Simulation summary

Calculations on Hg₂ZnSe₃ [Cc] with r2SCAN+rVV10 yield a volume of 26.6 Å³ per atom.

With r2SCAN+D4, we obtain for Sb4PoTe2 [R-3m] a volume of 32.5 Å³ per atom.

Calculations on zircon-type ScAsO4 [I41/amd] with r2SCAN0 yield a volume of 11.3 Å³ per atom.

Calculations on alluaudite-type Na₃In₂(PO₄)₃ with r2SCAN yield a volume of 12.0 Å³ per atom.

Calculations on Sc₂B₃C [Cmcm] with r2SCAN yield a volume of 10.4 Å³ per atom.

Calculations on Cu₆Al₇GeO₁₅(OH) [Pm] with r2SCAN+U+rVV10 yield a volume of 9.8 Å³ per atom.

Calculations on CaPtSiO₅ [P1̄] with r2SCAN yield a volume of 11.6 Å³ per atom.

Calculations on TiNb₂MoO₁₀ [P2₁/m] with rev-vdW-DF2 yield a volume of 13.7 Å³ per atom.

Calculations on CrHfNb₁₀Te₁₆ [Pm] with r2SCAN yield a volume of 26.9 Å³ per atom.

With r2SCAN, we obtain for NiFe₂AsTe₂ [Cmcm] a volume of 20.1 Å³ per atom.

With PBEsol, we obtain for MoSn₃ [P4₂/mnm] a volume of 23.5 Å³ per atom.

Calculations on Y₂CoGe₄ [Amm2] with r2SCAN yield a volume of 19.2 Å³ per atom.

Calculations on Na3Ru4O12 [R-3] with r2SCAN yield a volume of 12.4 Å³ per atom.

Calculations on ScCuSn [F4̄3m] with r2SCAN yield a volume of 19.8 Å³ per atom.

Calculations on K3Ba5Pt4Zn3C12P [P3m1] with r2SCAN+rVV10 yield a volume of 21.4 Å³ per atom.

Calculations on Zr₅OsTe₃ [C2/m] with r2SCAN yield a volume of 24.1 Å³ per atom.

With r2SCAN+rVV10, we obtain for Sn₃XeO₄₀H₈₈Cl₂₄ [P1̄] a volume of 11.2 Å³ per atom.

Calculations on θ-copper dialuminide [I4/mcm] with PBEsol yield a volume of 14.4 Å³ per atom. Experimentally, it has a volume of 14.96 Å³/atom (diffraction).

Calculations on HfPd₂Pt₆ [Immm] with r2SCAN yield a volume of 15.6 Å³ per atom.

Calculations on CuGaGe₂P₄ [I4̄2m] with HSE06+D3 yield a volume of 18.8 Å³ per atom.

Calculations on Ni6NbMo2SbO17 [R3] with r2SCAN+U+rVV10 yield a volume of 11.7 Å³ per atom.

With r2SCAN, we obtain for Mg₂FeIr₂ [P4/nmm] a volume of 14.9 Å³ per atom.

With r2SCAN+rVV10, we obtain for CsGaC₉Te₂ [P2₁/c] a volume of 19.6 Å³ per atom.

Calculations on Ti₃BO [Pmn2₁] with r2SCAN yield a volume of 11.6 Å³ per atom.

Calculations on Hf₄Ge₇MoF₃₂ [Pm] with r2SCAN+rVV10 yield a volume of 15.5 Å³ per atom.

With r2SCAN, we obtain for niobium indium carbide [R3̄m] a volume of 16.3 Å³ per atom.

With r2SCAN+U+rVV10, we obtain for BaCuO2 [Cmcm] a volume of 16.2 Å³ per atom.

With r2SCAN, we obtain for CaSc₈Pt₁₀ [I4/m] a volume of 18.9 Å³ per atom.

Calculations on Li₇MgCd₄GaGe₃O₁₆ [P1] with r2SCAN yield a volume of 11.8 Å³ per atom.

Calculations on Mo₅TcGe₆Si₆ [P2/c] with r2SCAN yield a volume of 14.1 Å³ per atom.

With r2SCAN+rVV10, we obtain for CsRbMo₃Tc₃Sb₃Se₃ [P2₁/m] a volume of 26.2 Å³ per atom.

Calculations on Na3CuNb2Sb2O12 [P-1] with r2SCAN yield a volume of 13.3 Å³ per atom.